First-principles data

perovskite YRuO3 by SevenNet-0 (machine-learned potential) => average volume per atom 12 Å^3/atom
Zr3PtS6Se2 (P3m1, No. 156) by HSE06+D3 => average volume per atom 23 Å^3/atom
MnCo2Ni9 (I4/mmm, No. 139), ordering with I4/mmm symmetry, 67% of pairs unlike by PBEsol => average volume per atom 11 Å^3/atom
Hg4Zn2S3Te3 (P3m1, No. 156), under 6 GPa pressure by PET-MAD-S 1.6 (machine-learned potential) => average volume per atom 26 Å^3/atom
SrPd6Bi (Cmmm, No. 65) by SevenNet-l3i5 (machine-learned potential) => average volume per atom 18 Å^3/atom
Ba2HfTaO6 (P4/mmm, No. 123), biaxially strained by +1% in the (110) plane by r2SCAN => average volume per atom 14 Å^3/atom
Sc5Co4Ga (P4/mmm, No. 123) by vdW-DF2 => average volume per atom 17 Å^3/atom
CdMoF6 (P6_3/mmc, No. 194) by PET-OMat-S (machine-learned potential) => average volume per atom 17 Å^3/atom
Al5N2PAs2 (R3m, No. 160) by r2SCAN => average volume per atom 17 Å^3/atom
C2H9N4Te4P (Cc, No. 9), under 2.5 GPa pressure by rVV10 => average volume per atom 15 Å^3/atom
CrFe4Rh (F-43m), +2.25% biaxial strain in the (001) plane by PBEsol (remark: doubtful) => average volume per atom 12 Å^3/atom
Y3Ru2In (P4/mmm, No. 123), +1% strain applied along the [100] axis by HSEsol => average volume per atom 21 Å^3/atom
ZrNiGe4 (P4/mmm, No. 123), biaxially strained by -1% in the (001) plane by MACE-MPA-0 (machine-learned potential) (remark: doubtful: it relaxed to a cell whose proportions differ from the given one's by over 8%) => average volume per atom 19 Å^3/atom
AgAlTe2 (I-42d) by LDA => average volume per atom 29 Å^3/atom [observed: volume 29.31 Å³/atom (diffraction)]
HfSTe (R-3m), at 6 GPa by rev-vdW-DF2 => average volume per atom 23 Å^3/atom
WOI3 (C2/m, No. 12) by r2SCAN+rVV10 => average volume per atom 30 Å^3/atom